First-principles data

DFT-PBEsol gives the (11-20) surface of ZnSiN2 [R3m] (9.2 Å film) an ionization potential of 5.45 eV.
DFT-PBE gives molybdenum phosphide(11-20) [P-6m2] (film thickness 4.9 Å) a ⟨dNN⟩ of 2.411 Å, a slab thickness between the outermost nuclei of 3.728 Å and a shortest nearest-neighbor distance of 2.352 Å.
WC predicts that the (110) surface of zinc-blende InP [F-43m] (6.2 Å film) has an ionization potential of 5.21 eV. In the lab, it shows an ionisation energy of 5.69 eV (zincblende, (110) face, 300 K, photoemission).
DFT-PBEsol gives a N-on-C substitution (N_C) (site 2 of 4) in Ta5Nb2C7 [C2/m] (x_N = 7.14%) a D(E) averaged from about 0.4 eV below to about 0.4 eV above EF of 0.330 states/eV per atom.
MS2 gives theta-aluminium oxide(100) (film thickness 5.8 Å) (remark: doubtful: it includes the strain energy of another functional's geometry) a γ_surf of 0.72 J/m^2. In the lab, Al2O3 (phase not stated) shows a mean surface energy of 0.905 J/m² (face).
RPBE predicts that a (111) film of Fe3Ga (about 8 Å thick) has a D(E) averaged from about 0.2 eV below to about 0.2 eV above EF of 0.890 states/eV per atom, a spin polarisation near the Fermi level of -57.02 % and a largest atomic spin magnetic moment of 2.561 μB.
DFT-PBE gives a neutral missing Sn atom (V_Sn) in Pb2SnSe3 [P-3m1] (relative to the pure elements, supercell of 24 atoms) (remark: doubtful: it includes the strain energy of another functional's geometry) a defect formation enthalpy ΔHf of 1.12 eV.
DFT-HSE06 predicts that a sheet of BN [P-6m2] (3 layers) has a calculated bandgap energy of 5.78 eV. Measurements on BN (P-6m2) find an optical gap of 5.83 eV (film, 1 layer, UV-vis absorption).
DFT-HSE06 predicts that ordered AlAs0.8Sb0.2(11-20) [R3m] (film thickness 4.1 Å) has a calculated minimum direct band gap of 2.582 eV.
r²SCAN+SOC predicts that WMo2C3(11-20) [P-6m2] (film thickness 7.2 Å) (remark: doubtful: it includes the strain energy of another functional's geometry) has a γ_surf of 3.77 J/m^2.
DFT (LDA) gives silicon(110) [Ia-3] (H-passivated thin film, t = 11.8 Å) a calculated bandgap energy of 0.16 eV. In experiments on bulk Si (Ia-3), the band gap is 0.03 eV (far-infrared transmission).
DFT-PBEsol gives wurtzite zinc(II) sulfide a formation enthalpy of -0.83 eV atom⁻¹. In the lab, ZnS (sphalerite, F-43m) shows a formation enthalpy of -1.051 eV/atom (298 K).
HSE06@PBE predicts that Ga2AlAs2Sb(100) [I-4m2] (film thickness 8.4 Å) has an ionization potential of 5.11 eV.
PBE+D3 gives InGaBP3 [P3m1] (remark: doubtful: the gap is so narrow that the bands may be inverted) a conduction-band effective mass of 0.14 m_e.
DFT-r2SCAN predicts that YScInN3(100) [C2/m] (film thickness 4.9 Å) has a work function Φ of 2.94 eV.
DFT-PBE predicts that ordered Hf0.25Zr0.25Ti0.5N(11-20) [R-3m] (film thickness 7.8 Å) has a D(E) averaged from about 0.2 eV below to about 0.2 eV above EF of 0.545 states/eV per atom.
HSE06@PBE predicts that TaNbO5(010) [P2_1/m] (film thickness 3.8 Å) has a calculated bandgap energy of 4.70 eV.
PET-MAD-S 1.6+D3(BJ) (machine-learned potential) predicts that molybdenum(IV) sulfide [Cm] has an average volume per atom of 17.8 Å3/atom. As measured, MoS2 (R3m) has a volume of 17.73 Å³/atom (diffraction).
DFT (LDA) gives AgNaTiO3 [C2/c] (remark: doubtful: it includes the strain energy of another functional's geometry) a formation enthalpy of -2.07 eV atom⁻¹.
MACE-MPA-0+D3(BJ) (machine-learned potential) gives SrCaPCl [P4/mmm] an incompressibility of 47 GPa.
PET-OMat-S (machine-learned potential) predicts that TaTiSi2(010) [Pmc2_1] (film thickness 14.9 Å) has a γ_surf of 2.45 J/m^2.
HSE06@PBE gives neutral antisite Ca on the Sn sublattice (Ca_Sn) in Ca3SnSe4 [Pmmm] (32-site supercell) a calculated largest energy gap near the Fermi level of 1.847 eV and a calculated occupied-unoccupied gap of 1.847 eV.
DFT-PBE gives ordered AlP0.2As0.8 [Imm2] a GH of 41.24 GPa, a modulus of elasticity (Hill average) of 103.5 GPa, a νH of 0.255, a Vickers hardness HV from an empirical formula of 6.227 GPa and a longitudinal acoustic velocity (polycrystalline average) of 6.099 km s⁻¹.
DFT (LDA) gives cubic cadmium(II) fluoride(110) (film thickness 3.8 Å) an electron affinity (EA) of 5.17 eV. Measurements on CdF2 (fluorite, Fm-3m) find an electron affinity of 4 eV (single crystal, photoemission yield).
DFT-PBE gives zinc(II) selenide(110) (film thickness 16.2 Å) an electron affinity (EA) of 4.15 eV. Experiment gives it an electron affinity of 4.12 eV ((110) face, photoemission ionisation energy minus band gap).
HSE06@PBE predicts that the (11-20) surface of NaKCl2 [R-3m] (8.5 Å film) has an ionization potential of 7.11 eV.
DFT-PBEsol gives delta′-niobium mononitride(10-10) (film thickness 7.5 Å) a γ_surf of 2.33 J/m^2.
DFT-PBE predicts that neutral antisite Sb on the P sublattice (Sb_P) in ordered InP0.5Sb0.5 [R3m] (28-site supercell) has a D(E) averaged from about 0.4 eV below to about 0.4 eV above EF of 0.040 states/eV per atom.
DFT-PBE predicts that the (010) surface of TiCoSi [Pnma] (5.5 Å film) (remark: doubtful: it includes the strain energy of another functional's geometry) has a γ_surf of 2.43 J/m^2.
rVV10 predicts that a neutral native O interstitial (O_i) in Mg2Zr3O8 [P6_3mc] (26-site supercell) has a calculated largest energy gap near the Fermi level of 3.572 eV and a calculated occupied-unoccupied gap of 3.572 eV.
PBE+D3(BJ) predicts that PbSnBr6 [R3] has an average volume per atom of 34.0 Å3/atom.
r²SCAN+D3(BJ)-ATM gives a sheet of Zr4N4Cl3I a conduction-band effective mass of 0.35 m_e.